compound, space group, system, observed, theory, remark, result
orthorhombic Ni3Sb (100) surface, "Pmmn, No. 59", film thickness 8.4 Å, -, PET-OMat-S (machine-learned potential), -, surface energy 1.18 J/m^2
monoclinic C3MoNbTa2, "Pm, No. 6", -, -, PBEsol, -, ΔH_f -0.48 eV/atom
Y2ScAlO6, P-6m2, "(11-20) surface, 7.0 Å film", -, PBEsol, -, surface energy 1.13 J/m^2
tetragonal Al2NiRu (110) surface, "P4/mmm, No. 123", film thickness 4.2 Å, -, LDA, doubtful: it includes the strain energy of another functional's geometry, surface energy 2.42 J/m^2
orthorhombic B4Cr, "Immm, No. 71", -, "volume = 7.48 Å³/atom (293 K, diffraction)", SevenNet-0 (machine-learned potential), -, V/N 7.4 Å³/atom
corundum-type In2O3, "R-3c, No. 167", -, "formation enthalpy = -925.92 kJ/mol, or -1.9193 eV/atom (α, 298 K)", LDA, -, ΔH_f -1.99 eV/atom
delafossite CoO2Pd, "R-3m, No. 166", -, -, RPBE, doubtful, DOS within ~0.2 eV of E_F 0.230 states/eV per atom
Ga3P2As, Imm2, "(010) surface, 17.8 Å film", -, PET-OMat-S (machine-learned potential), -, surface energy 0.73 J/m^2
RuAl2, P-3m1, "(10-10) surface, 9.9 Å film", -, PBEsol, -, average nearest-neighbour interatomic distance 2.494 Å; height difference between the highest and lowest nuclei in the film 8.804 Å; minimum nearest-neighbour distance 2.459 Å
orthorhombic HfO8Zr3 (001) surface, "Immm, No. 71", film thickness 6.9 Å, -, PBE, -, surface energy 0.66 J/m^2
orthorhombic Al2In2Sr, "Imm2, No. 44", -, -, PET-OMat-S (machine-learned potential), -, V/N 26.0 Å³/atom
β-Ge3N4, P63/m, "(0001) surface, 7.7 Å film", -, LDA, -, ionization potential (IP) 6.04 eV
tetragonal AlGaO6W (100) surface, "P-42_1m, No. 113", film thickness 4.6 Å, -, PBEsol, -, calculated energy band gap 2.37 eV
orthorhombic AsGa2InP2 (010) surface, "Imm2, No. 44", film thickness 4.0 Å, -, PBEsol+D3(BJ), -, calculated minimum vertical band gap 1.200 eV
triclinic BaFe2O8P2 (100) surface, "P-1, No. 2", film thickness 8.1 Å, -, r2SCAN, doubtful: it includes the strain energy of another functional's geometry, surface energy 0.56 J/m^2
FeSi-type RuSi, P213, "neutral Ru vacancy, 32-atom cell, Si-rich", -, PBEsol, doubtful: it includes the strain energy of another functional's geometry, E_form 0.40 eV
spinel CdIn2O4, Fd-3m, "neutral In vacancy, 28-atom cell", -, PBE, -, calculated width of the largest electronic gap close to E_F 0.623 eV; calculated electronic gap between occupied and empty levels 0.000 eV
MnZrO3, R3c, "In substituting for Mn, 1 in 8", -, PBE, -, substitutional energy 1.77 eV
trigonal BInNSb, "P3m1, No. 156", "Si_{B}, 1/9 substitution", -, TPSS, -, DOS within ~0.4 eV of E_F 0.167 states/eV per atom
orthorhombic Ag3Sn (100) surface, "Pmmn, No. 59", film thickness 4.7 Å, "bulk Ag3Sn (Pmmn): band gap = 0 eV (a metal, no gap)", r2SCAN+D3(BJ), -, calculated energy band gap 0.00 eV
monoclinic Co5Fe (001) surface, "P2/m, No. 10", film thickness 12.0 Å, -, PBEsol, -, work function Φ 5.21 eV
monoclinic Ge2HfSi2Ti (100) surface, "C2, No. 5", film thickness 8.8 Å, -, RPBE, -, work function Φ 3.81 eV
CoFeO4, -, "vanadium-for-Fe substitution in a sheet, 1/6 substitution", -, LDA, -, substitutional energy -3.55 eV
tetragonal PTa, "I4_1md, No. 109", -, -, PET-MAD-S 1.6+D3(BJ) (machine-learned potential), -, ΔH_f -1.06 eV/atom